First-principles data

rhombohedral BeCN<sub>2</sub> (space group R3m) | r²SCAN | density ρ: 2.26 g cm⁻³ | energy relative to competing phases: 120 meV/atom | cohesive energy per atom: 5.72 eV atom⁻¹
rhombohedral Tl2AgGaF6 (space group R3) | r²SCAN | formation energy: -2.2 eV atom⁻¹
orthorhombic LuReC<sub>2</sub> (space group Pnma) | r²SCAN | volume: 12 A^3/atom
tetragonal Ca<sub>4</sub>LaAg<sub>3</sub> (space group I4/mcm) | r²SCAN | volume: 30 A^3/atom
triclinic NbMoO<sub>2</sub>F<sub>4</sub> (space group P-1) | r²SCAN+U | density ρ: 3.91 g cm⁻³
ilmenite NaBiO3 (space group R-3) | r²SCAN+rVV10 | bulk elastic modulus: 72 GPa
LaCeAs (space group I4/mmm) | r²SCAN | density ρ: 7.21 g cm⁻³ | energy relative to competing phases: 25 meV/atom | cohesive energy per atom: 4.79 eV atom⁻¹ | N(E<sub>F</sub>): 0.94 per eV per atom
NdBi2O4I (space group P4/mmm) | GGA-PBE | volume: 20 A^3/atom; vs measured: volume = 18.84 Å³/atom (diffraction)
monoclinic Mn<sub>2</sub>O(CO<sub>3</sub>) (space group Cc), double counting: following, kelvin: 600 | PBEsol+DMFT at 600 K, paramagnetic | DMFT band gap in the paramagnetic phase: 4.2 eV | maximum persistent local moment μ<sub>loc</sub> (one Cartesian component, paramagnetic DMFT): 4.9 μB | largest equal-time local moment ⟨m_z²⟩^(1/2) from dynamical mean-field theory (DMFT): 4.87 μB
rhombohedral BiAlF<sub>6</sub> (space group R-3m) | r²SCAN | formation energy: -3.1 eV atom⁻¹
BaCeO3 (space group Pnma), no spin | r²SCAN | density ρ: 6.30 g cm⁻³ | cohesive energy per atom: 6.33 eV atom⁻¹; vs measured: BaCeO3 (perovskite type, Pnma): density = 6.355 g/cm³ (X-ray cell volume)
NaHSe (space group Cc) | r²SCAN | r2SCAN electronic dielectric constant: 2.72